First-principles data

| Compound | Symmetry | System | Functional | Remark | Result | experiment |
|---|---|---|---|---|---|---|
| MnZnSb2O7 | C2 | - | LDA | - | formation energy per atom -1.35 eV/atom | - |
| TiHf₂SiO₈ | No. 119 | - | mBJ | - | calculated direct band gap 4.830 eV | - |
| hexagonal MgCsCl₃ | - | - | PBE | - | V/N 30.1 Å^3/atom | - |
| Ru₅Hf₂N₇ | No. 12 | - | PET-OMAD-S (machine-learned potential) | - | wavenumber of the lowest-lying optical phonon at the Brillouin zone centre (negative if imaginary) -314.4 1/cm | - |
| NiAs-type BaO | P63/mmc | -0.8% uniaxial strain along [1-100] | HSE06@PBE | - | calculated direct band gap 3.963 eV | unstrained BaO (NaCl type, Fm-3m): smallest direct gap = 3.98 eV (single crystal, 2 K, direct gap at X point) |
| TiMoS2Se2 | P3m1 | +4.5% biaxial strain in the (0001) plane | GFN1-xTB (tight binding) | doubtful: it relaxed to a cell whose proportions differ from the given one's by over 8% | calculated E_gap 0.00 eV | - |
| ordered PbZr₀.₅Ti₀.₅O₃ | No. 25 | - | PBE | - | V/N 14.3 Å^3/atom | - |
| MgAgAs-type NiErSb | - | - | PBEsol | - | cell length a 6.257 Å; mass per unit volume 9.428 g cm⁻³; mean nearest-neighbour distance 2.709 Å; d_min(Er–first shell) 2.709 Å; longest Er–neighbour distance in the first coordination sphere 2.709 Å | a = 6.267 Å (polycrystal, powder X-ray diffraction) |
| ordered Hf₀.₅Ti₀.₅VO₄ | No. 3 | +0.8% biaxial strain in the (001) plane | PBE | - | V/N 12.0 Å^3/atom | - |
| CoNi2Si6 | P-3m1 | - | PBE | - | formation energy per atom -0.36 eV/atom | - |
| BeBr₂ | No. 72 | - | PBE+D3(BJ) | - | cell length a 5.505 Å; lattice parameter b 10.42 Å; unit-cell edge length c 5.499 Å; mass per unit volume 3.554 g cm⁻³; mean nearest-neighbour distance 2.189 Å | a = 5.569, b = 10.405, c = 5.543 Å (diffraction, on the paper's own axes), density = 3460 kg/m³ (293 K) |
| ordered AlP₀.₅Sb₀.₅ | No. 156 | -1% uniaxial strain along [11-20] | MS2 | - | average electron effective mass 0.19 m_0 | - |
| NbSnPb₂O₆ | No. 123 | at 5 GPa | r²SCAN | - | electronic density of states near the Fermi level (within about 0.2 eV) 0.404 states/eV per atom | - |
| BaPbZrSnO6 | Pmmm | - | PBE | - | m_h* (harmonic average over directions) 0.604 m_0 | - |
| corundum-type V₂O₃ | No. 167 | - | PBE | - | formation energy per atom -2.29 eV/atom | formation enthalpy = -1218.8 kJ/mol (hexagonal, 298 K) |
| AuAgO | No. 67 | - | r²SCAN | - | V/N 17.7 Å^3/atom | - |
| forsterite (Mg₂SiO₄) | No. 62 | at 1.5 GPa | PBEsol | without LO-TO splitting | maximum zone-center phonon frequency (no LO-TO splitting) 973 1/cm | Mg2SiO4 (Pnma) at ambient pressure: highest zone-centre phonon = 987 cm⁻¹ (single crystal, infrared reflectivity) |
| Nb₃TiO₈ | No. 71 | - | SCAN | - | electronic density of states near the Fermi level (within about 0.4 eV) 0.348 states/eV per atom | - |
| ordered PtGe₀.₅Si₀.₅ | No. 31 | -1.5% uniaxial strain along [010] | PBE | - | electronic density of states near the Fermi level (within about 0.2 eV) 0.229 states/eV per atom | - |
| ordered HfS₀.₅Se₁.₅ | - | nanosheet | PBEsol | - | average electron effective mass 0.31 m_0 | - |
| Y3CF5 | P-62m | at 6 GPa | PBEsol | doubtful | m_h* (harmonic average over directions) 0.559 m_0 | - |
| RhAl3 | Pm-3m | - | r²SCAN | - | wavenumber of the lowest-lying optical phonon at the Brillouin zone centre (negative if imaginary) 147.4 1/cm | - |
| Si4GeSn3 | R3m | +1.6% biaxial strain in the (0001) plane | r²SCAN | - | electronic density of states near the Fermi level (within about 0.2 eV) 0.131 states/eV per atom | - |
| ordered Sn₀.₁₂₅Si₀.₈₇₅ | No. 6 | - | GFN1-xTB (tight binding) | - | polycrystalline shear modulus in the Voigt-Reuss-Hill approximation 39.01 GPa; modulus of elasticity (Hill average) 100.9 GPa | - |